crystal, symmetry, case, method, remark, result, measured
La3CuSnS7, "P63, no. 173", -, DFT-HSE06, -, computed minimum direct band gap 3.002 eV; G_Hill 28.24 GPa; Young's modulus E in the Hill approximation 72.85 GPa; elastic constant C11 108.2 GPa; elastic constant C12 34.56 GPa; elastic constant C13 46.73 GPa, -
C3H5N3O8, "Cmc21, no. 36", -, HISS, -, computed minimum direct band gap 6.350 eV, -
CaAsP2, "P-1, no. 2", -, DFT-HSE06, -, "computed minimum direct band gap 1.473 eV; G_Hill 31.47 GPa; Young's modulus E in the Hill approximation 78.63 GPa; ν_VRH 0.249; longitudinal wave speed cL in a polycrystal 5.252 km s⁻¹; speed of sound (shear waves, polycrystal) 3.034 km s⁻¹", -
MgZn2O3, "P3m1, no. 156", -, evGW0@r2SCAN, -, computed minimum direct band gap 3.466 eV, "MgZn2O3 (alloy, P63mc): band gap = 3.99 eV (film, optical transmission)"
RbBaP, "F-43m, no. 216", with the lattice vectors of KBaP, RS-DDH, -, computed minimum direct band gap 2.036 eV; median energy of optical excitations 4.542 eV, -
Mg2CdZnS4, "Cm, no. 8", under 6 GPa, DFT-r2SCAN, -, computed minimum direct band gap 2.925 eV, -
Ta3NbO6, P-1, +1.2% uniaxial strain along [100], DFT-PBEsol, -, computed minimum direct band gap 0.521 eV, -
Ga4B3N6P, "R3m, no. 160", -, DFT-r2SCAN, -, computed minimum direct band gap 1.223 eV, -
ytterbium oxysulfide, "P-3m1, no. 164", -, DFT-HSE06, 4f levels left out, computed minimum direct band gap 4.233 eV; hole conductivity effective mass (directional harmonic mean) 0.821 m_0, -
Ag2ScAlS2Te2, "C2, no. 5", with the lattice vectors of Ag2AlGaS2Te2, DFT-PBEsol, -, computed minimum direct band gap 1.251 eV, -
HfSiC2, "P63mc, no. 186", -, SCAN, -, computed minimum direct band gap 1.452 eV, -
Sr2SeI2, P-3m1, -, rev-vdW-DF2, -, computed minimum direct band gap 3.323 eV, -
ZnGa2S2TeSe, "P1, no. 1", "uniaxial [001] strain of +1.6%, laterally clamped", DFT-HSE06, -, computed minimum direct band gap 2.490 eV; median energy of optical excitations 6.288 eV; strain energy per atom 1.761 meV atom⁻¹; uniaxial stress (tension positive) 1.524 GPa, -
TeSe3O, P1, +4.5% uniaxial strain along [010], B3PW91, -, computed minimum direct band gap 2.303 eV, -
caesium iodate, "R3m, no. 160", -1.6% biaxial strain parallel to (0001), BLYP, -, computed minimum direct band gap 2.527 eV, unstrained CsIO3 (R3m): band gap = 4.2 eV (powder)
RbIBr2, R-3m, -, DFT-HSE06, -, computed minimum direct band gap 3.276 eV, -
Ga3Y4BN8, "P3m1, no. 156", -, DFT-HSE06, -, computed minimum direct band gap 1.521 eV, -
Te2Se, "P63mc, no. 186", +1.5% [0001] uniaxial strain, HSE06+D3, -, computed minimum direct band gap 0.958 eV; strain energy per atom 0.331 meV atom⁻¹; uniaxial stress (tension positive) 0.276 GPa, -
Ca4BiS2Cl, "I4/mmm, no. 139", -, DFT-HSE06, -, computed minimum direct band gap 1.975 eV; G_Hill 29.34 GPa; Young's modulus E in the Hill approximation 71.98 GPa; elastic constant C11 100.9 GPa; elastic constant C12 18.30 GPa; elastic constant C13 18.05 GPa, -
C10H14O4Pt, "P-1, no. 2", under 6 GPa, mBJ, -, computed minimum direct band gap 2.492 eV, -
Sn2GeSiO8, "I-4, no. 82", with the lattice vectors of Ti2GeSiO8, DFT (LDA), -, computed minimum direct band gap 2.521 eV, -
Bi2Si2O7, "C2/m, no. 12", +1% biaxial strain parallel to (001), DD-r2SCANH, -, computed minimum direct band gap 4.251 eV, -
wurtzite zinc telluride, "P63mc, no. 186", -0.8% biaxial strain parallel to (10-10), DD-r2SCANH, -, computed minimum direct band gap 2.429 eV, "ZnTe (P63mc): band gap = 2.3 eV (nanostructure, micro-photoluminescence of single nanowires at room temperature)"
Ga2PAs, "Cm, no. 8", +1% biaxial strain parallel to (010), HISS, -, computed minimum direct band gap 2.234 eV, "GaP0.5As0.5 (alloy, F-43m): smallest direct gap = 2.04 eV (polycrystal, 1e+17 carriers per cm³, 300 K, electroreflectance)"
C5BCl2MnO5, Fdd2, -, DFT (LDA), -, computed minimum direct band gap 3.709 eV, -
MgSnF6, Fm-3m, -, revPBE0, -, computed minimum direct band gap 8.366 eV, -
PdPtSn2S6, "Cm, no. 8", -, HSE12, -, computed minimum direct band gap 2.650 eV, -
H4Hg2As2BrCl, "Pmm2, no. 25", -, DFT (LDA), -, computed minimum direct band gap 1.811 eV, -
calcium fluoride hydride, "Pmmn, no. 59", -, DFT-HSE06, -, computed minimum direct band gap 3.824 eV; median energy of optical excitations 11.02 eV, -
Ga3B3As4Sb2, "P3m1, no. 156", with the lattice vectors of Al3B3As4Sb2, DFT-HSE06, doubtful, computed minimum direct band gap 0.584 eV, -
Hg2Zn5Te7, I-4m2, -, HSE12s+SOC, -, computed minimum direct band gap 1.020 eV; hole conductivity effective mass (directional harmonic mean) 0.191 m_0, -
K2CaPbCl6, "Fm-3m, no. 225", -, DSH, -, computed minimum direct band gap 6.849 eV; median energy of optical excitations 10.95 eV, -